DFT results

Compound, Symmetry, Case, Functional, Cell volume per atom [Å³ per atom], measured
Hg2GeSiAs4, I-4, -, r2SCAN+rVV10, 24, -
tetragonal Rb2ZnGeSe4, "I-42m, no. 121", -, HSEsol, 27, -
Ca3Ga2Te2O12, I41/acd, -, r2SCAN, 13, -
triclinic Nd2MoTe4O14, "P-1, no. 2", -, r2SCAN, 16, "volume = 15.83 Å³/atom (293 K, diffraction)"
tetragonal Ti6Re2Os3Hg5, "P-4m2, no. 115", -, r2SCAN+rVV10, 18, -
tetragonal Tl2CdGeS4, "I-42m, no. 121", -, r2SCAN, 25, -
monoclinic KNaHfGeO5, "P2_1, no. 4", -, r2SCAN+rVV10, 14, -
cubic ScCu4Zn, "F-43m, no. 216", -, r2SCAN, 14, -
tetragonal LiLa2CuO2Se2, "P-4m2, no. 115", -, r2SCAN, 18, -
La2Ni3, Cmce, -, r2SCAN, 19, volume = 19.68 Å³/atom (diffraction)
hexagonal ordered W0.5Mo0.5O3, "P-6, no. 174", -, r2SCAN+U, 15, -
orthorhombic CaCuAu, "Pnma, no. 62", -, r2SCAN, 20, -
tetragonal MgP2H4, "I-42d, no. 122", -, HSE06, 22, -
monoclinic CaIrO3, "P2_1/c, no. 14", spin-unpolarized, r2SCAN, 11, "CaIrO3 (Cmcm): volume = 11.31 Å³/atom (205 K, diffraction)"
monoclinic K4Ti7O14, "P2_1, no. 4", -, r2SCAN, 14, -
orthorhombic Ca3SbN, "Cmcm, no. 63", -, r2SCAN, 24, Ca3SbN (Pm-3m): volume = 22.87 Å³/atom (diffraction)
cubic MgNi3B, "Pm-3m, no. 221", -, r2SCAN+rVV10, 11, -
monoclinic SrBeF4, "P2_1/c, no. 14", -, r2SCAN, 13, -
trigonal RbSr2NF2, "P-3m1, no. 164", -, r2SCAN+rVV10, 19, -
monoclinic Hf5Ru8In5, "C2/m, no. 12", -, r2SCAN, 18, -
tetragonal SrBeI4, "I4_1/amd, no. 141", -, r2SCAN+rVV10, 39, -
tetragonal Ag2HgSnTe4, "P-42m, no. 111", -, r2SCAN+rVV10, 33, -
orthorhombic Sn2(BF4)F3, "Pnma, no. 62", spin-unpolarized, r2SCAN+rVV10, 15, Sn2(BF4)F3 (P21/c): volume = 16.80 Å³/atom (diffraction)
orthorhombic MgV4O8, "Imm2, no. 44", -, HSE06, 11, -
GaTaO4, P21212, -, r2SCAN, 11, -
tetragonal Ag16Ga8AlB7O32, "I-4, no. 82", -, r2SCANh, 11, -
LiBaAgSnS4, I-4, -, r2SCAN+rVV10, 24, -
monoclinic Mg3Zn5Pt4O16, "Cm, no. 8", -, r2SCAN, 11, -
Zn4(SH)S3Cl, Pmn21, -, HSE06+D3, 19, -
trigonal Ni4O7, "P3m1, no. 156", -, r2SCAN, 11, -
hexagonal Nb6In3C4, "P-6m2, no. 187", -, r2SCAN, 15, -
monoclinic RbKNaTlF6, "P2_1, no. 4", -, HSEsol, 18, -